compound; symmetry; case; method; result; experimental value
TiTa3Si2; Fmm2; -; r²SCAN; "a 5.018 Å; cell parameter along the b axis 8.726 Å; c 8.677 Å; ρ 11.31 g/cm^3; average distance from each atom to its closest neighbor 2.586 Å; mean bond length at the Ti site for 15-fold coordination 3.003 Å"; -
Ga3InP3Sb; P3m1; -; r²SCAN; "a 4.045 Å; c 13.37 Å; ρ 4.722 g/cm^3; average distance from each atom to its closest neighbor 2.428 Å"; -
Si2CSn; Fmm2; +3% biaxial strain parallel to (010); r²SCAN; "a 3.788 Å; cell parameter along the b axis 8.812 Å; c 9.341 Å; ρ 3.981 g/cm^3; average distance from each atom to its closest neighbor 2.016 Å; shortest Sn–neighbor distance in the first coordination shell 2.281 Å"; -
TlCa2IO6; R3; -; HSE06; "a 5.789 Å; c 16.10 Å; ρ 5.410 g/cm^3; average distance from each atom to its closest neighbor 2.034 Å"; -
KRbMg3GeP4; P2; +2.4% uniaxial strain along [001]; HSE06; "a 5.971 Å; cell parameter along the b axis 5.976 Å; c 7.839 Å; ρ 2.543 g/cm^3; average distance from each atom to its closest neighbor 2.679 Å; shortest P–neighbor distance in the first coordination shell 2.399 Å"; -
Pd3La2Ca; P4/mmm; -; r²SCAN; "a 3.631 Å; c 10.83 Å; ρ 7.409 g/cm^3; average distance from each atom to its closest neighbor 3.116 Å; mean bond length at the Pd site for 8-fold coordination 3.139 Å"; -
BaCuO4; P-1; -; HSE06; "a 4.726 Å; cell parameter along the b axis 6.214 Å; c 6.083 Å; ρ 5.054 g/cm^3; average distance from each atom to its closest neighbor 1.754 Å"; -
Pt5Si; P-1; -; r²SCAN; "a 3.960 Å; cell parameter along the b axis 5.002 Å; c 5.618 Å; ρ 18.30 g/cm^3; average distance from each atom to its closest neighbor 2.470 Å; mean bond length at the Si site for 12-fold coordination 2.764 Å"; -
Tl2Fr2I3Br; Pm; -; HSE06; "a 9.079 Å; cell parameter along the b axis 5.239 Å; c 9.135 Å; ρ 5.327 g/cm^3; average distance from each atom to its closest neighbor 3.592 Å; β (conventional cell) 109.3 degrees"; -
MgZnS2; P3m1; +2% uniaxial strain along [1-100]; r²SCAN; "a 3.961 Å; c 6.353 Å; ρ 3.000 g/cm^3; average distance from each atom to its closest neighbor 2.368 Å; shortest S–neighbor distance in the first coordination shell 2.338 Å; largest S–ligand distance in the first coordination shell 2.463 Å"; -
Sn2Cs2Cl5I; Amm2; -; HSE06; "a 5.620 Å; cell parameter along the b axis 11.93 Å; c 11.50 Å; ρ 3.477 g/cm^3; average distance from each atom to its closest neighbor 2.908 Å; mean nearest-neighbour distance of Cl 2.703 Å"; -
PbCdS2; R-3m; -; r²SCAN; "a 4.035 Å; c 19.83 Å; ρ 6.837 g/cm^3; average distance from each atom to its closest neighbor 2.809 Å"; -
GaScN2; P2/m; -2.4% biaxial strain parallel to (100); HSE06; "a 5.404 Å; cell parameter along the b axis 3.017 Å; c 7.390 Å; ρ 5.903 g/cm^3; average distance from each atom to its closest neighbor 2.102 Å; shortest Ga–neighbor distance in the first coordination shell 2.063 Å"; -
Ga4P2AsSb; P3m1; -1% uniaxial strain parallel to [1-100]; r²SCAN; "a 3.973 Å; c 13.24 Å; ρ 4.898 g/cm^3; average distance from each atom to its closest neighbor 2.409 Å; shortest P–neighbor distance in the first coordination shell 2.356 Å; largest P–ligand distance in the first coordination shell 2.422 Å"; -
ZnHg2Cd3S6; P3m1; -; HSE06; "a 4.116 Å; c 20.22 Å; ρ 5.574 g/cm^3; average distance from each atom to its closest neighbor 2.502 Å"; -
AgCd2AlSe4; I-4; at 2 GPa; r²SCAN; "a 5.894 Å; c 11.89 Å; ρ 5.435 g/cm^3; average distance from each atom to its closest neighbor 2.472 Å; avg. NN distance at the Ag site (4 neighbors) 2.609 Å"; -
MoPt2-type Ni2V; -; +2% uniaxial strain parallel to [001]; r²SCAN; "a 2.514 Å; cell parameter along the b axis 3.475 Å; c 7.688 Å; ρ 8.325 g/cm^3; average distance from each atom to its closest neighbor 2.496 Å; shortest Ni–neighbor distance in the first coordination shell 2.494 Å"; Ni2V (Immm): a = 2.559, b = 3.549, c = 7.641 Å (diffraction, on the paper's own axes)
SnPb2Se3; P-3m1; -; PBEsol; "a 4.281 Å; c 10.49 Å; ρ 7.683 g/cm^3; average distance from each atom to its closest neighbor 3.015 Å"; -
InSiTe3; P-31m; +2.4% biaxial strain parallel to (0001); HSE06+D3; "a 7.219 Å; c 7.194 Å; ρ 5.377 g/cm^3; average distance from each atom to its closest neighbor 2.580 Å; shortest Te–neighbor distance in the first coordination shell 2.521 Å; largest Te–ligand distance in the first coordination shell 2.521 Å"; -
SnZrCl6; R-3; +1.6% uniaxial strain along [0001]; HSE06; "a 6.625 Å; c 18.52 Å; ρ 2.991 g/cm^3; average distance from each atom to its closest neighbor 2.522 Å; shortest Zr–neighbor distance in the first coordination shell 2.473 Å; largest Zr–ligand distance in the first coordination shell 2.473 Å"; -
BaNbNiAs2; I-4m2; -; r²SCAN; "a 4.029 Å; c 13.71 Å; ρ 6.552 g/cm^3; average distance from each atom to its closest neighbor 2.693 Å"; -
CdSiP2; I-42d; -; r²SCAN; "a 5.694 Å; c 10.48 Å; ρ 3.956 g/cm^3; average distance from each atom to its closest neighbor 2.334 Å; shortest Cd–neighbor distance in the first coordination shell 2.567 Å; largest Cd–ligand distance in the first coordination shell 2.567 Å"; a = 5.678, c = 10.431 Å (chalcopyrite, 298 K), density = 3.97 g/cm³ (298 K, pycnometry)
Pt (platinum); I4/mmm; -; r²SCAN; "a 3.377 Å; c 2.713 Å; ρ 20.94 g/cm^3; average distance from each atom to its closest neighbor 2.713 Å"; Pt (cubic, Fm-3m): density = 21450 kg/m³ (293 K)
Sn2Ge3SiN8; R3m; -0.75% uniaxial strain parallel to [0001]; r²SCAN; "a 5.954 Å; c 14.63 Å; ρ 6.606 g/cm^3; average distance from each atom to its closest neighbor 1.931 Å; shortest Sn–neighbor distance in the first coordination shell 2.006 Å; largest Sn–ligand distance in the first coordination shell 2.137 Å"; -
W2CoB2; Immm; -; PBEsol; "a 3.164 Å; cell parameter along the b axis 4.528 Å; c 7.049 Å; ρ 14.74 g/cm^3; average distance from each atom to its closest neighbor 2.093 Å"; a = 3.177 Å (quoted experimental cell, on the paper's own axes)
LuNa3Cl6; R3; -; HSE06; "a 6.962 Å; c 18.73 Å; ρ 2.893 g/cm^3; average distance from each atom to its closest neighbor 2.656 Å"; -
LiKTe; P4/nmm; -; r²SCAN; "a 4.837 Å; c 7.700 Å; ρ 3.201 g/cm^3; average distance from each atom to its closest neighbor 3.087 Å"; a = 4.839, c = 7.717 Å (diffraction)
CN; Pnnm; +1% uniaxial strain parallel to [010]; HSE06; "a 3.900 Å; cell parameter along the b axis 5.315 Å; c 2.356 Å; ρ 3.539 g/cm^3; average distance from each atom to its closest neighbor 1.423 Å; shortest C–neighbor distance in the first coordination shell 1.423 Å"; CN (Pnnm): a = 3.935 Å (single crystal, synchrotron single-crystal XRD, on the paper's own axes)
SrTa2O6 (strontium metatantalate); P4/mmm; -; r²SCAN; "a 3.939 Å; c 7.981 Å; ρ 7.315 g/cm^3; average distance from each atom to its closest neighbor 2.050 Å; shortest interatomic distance involving Ta 1.912 Å"; -
NbCr2C2; R-3m; -; r²SCAN; "a 2.971 Å; c 20.59 Å; ρ 6.992 g/cm^3; average distance from each atom to its closest neighbor 2.008 Å; shortest Cr–neighbor distance in the first coordination shell 1.952 Å; largest Cr–ligand distance in the first coordination shell 1.952 Å"; -
Ga3N2P; I-4m2; -; r²SCAN; "a 3.428 Å; c 14.25 Å; ρ 5.319 g/cm^3; average distance from each atom to its closest neighbor 2.046 Å"; -
GaInCu2Te4; I-42m; +0.5% biaxial strain parallel to (001); r²SCAN; "a 6.172 Å; c 12.14 Å; ρ 5.903 g/cm^3; average distance from each atom to its closest neighbor 2.622 Å; shortest Te–neighbor distance in the first coordination shell 2.581 Å; largest Te–ligand distance in the first coordination shell 2.829 Å"; -